First-principles data

Crystal	Symmetry	System	Theory	Result	experimental value
layered lithium niobite	-	point defect Mn_{Li}, 12.5% Mn	r2SCANh	theoretical widest band gap in the vicinity of the Fermi level 1.926 eV; theoretical highest occupied to lowest unoccupied eigenvalue gap 0.000 eV; net μ_spin per cell 4 Bohr magnetons; largest atomic spin magnetic moment 4.313 Bohr magnetons	-
wolframite-type scandium orthoniobate	P2/c	-	M05-2X	theoretical widest band gap in the vicinity of the Fermi level 8.786 eV; theoretical highest occupied to lowest unoccupied eigenvalue gap 8.786 eV	band gap 4.8 eV (monoclinic wolframite-type, powder, UV-vis diffuse reflectance)